Computed values

r2SCAN gives Si2CGe (P3m1) (-3.6% strain along [0001], no Poisson relaxation) a theoretical band gap of 0.00 eV.

PBE predicts that ferrous sulfide (P6_3mc) (remark: doubtful) has a theoretical band gap of 0.00 eV. Experimentally, FeS (hexagonal troilite, P-62c) has a band gap of 0.04 eV.

GW (G0W0@PBE) predicts that ZnMg3O4 (P4/mmm) has a theoretical band gap of 4.63 eV.

rSCAN predicts that GeSiO4 (Cmmm) (+3% shear strain between [010] and [100]) has a theoretical band gap of 3.38 eV.

PBEsol gives NiCoB2 (P2_1/m) (-2.4% strain along [001], no Poisson relaxation) a theoretical band gap of 0.00 eV.

PBE+D4 gives SrSi6N8 (Imm2) a theoretical band gap of 3.23 eV. Experiment gives SrSi6N8 (Imm2) a band gap of 3.6 eV (powder, diffuse reflectance edge).

HSE06@PBE predicts that In2Ga3Al3N8 (Pm) (-1% biaxial strain in the (001) plane) has a theoretical band gap of 2.19 eV.

PBE gives Ga2AlNAs2 (P3m1) (-1.5% biaxial strain in the (0001) plane) a theoretical band gap of 0.00 eV.

LDA gives a sheet of MnPSe3 a theoretical band gap of 0.00 eV.

RPBE+D3 predicts that PbGeP2 (P3m1) has a theoretical band gap of 0.26 eV.

PBE0 gives Ga4PAs3 (Pmm2) a theoretical band gap of 2.40 eV. When Ga4PAs3 (alloy, F-43m) is measured, the band gap is 1.72 eV (film, photoluminescence).

r2SCAN gives Ba3ZrTi2O9 (P4mm) a theoretical band gap of 2.19 eV.

r²SCAN+rVV10 gives Os2GdSi2 (I4/mmm) a theoretical band gap of 0.00 eV.

RPBE predicts that Pb2SbF (P4/mmm) (lattice parameters set to Ba2SbF values) has a theoretical band gap of 0.00 eV.

r²SCAN+rVV10 predicts that AlGa3Ni2La2 (Amm2) (+1.5% equibiaxial strain in (010)) has a theoretical band gap of 0.00 eV.

PBEsol predicts that Pt2GeSi (Pmc2_1) (ε_[001] = +1.2%, uniaxial) has a theoretical band gap of 0.00 eV.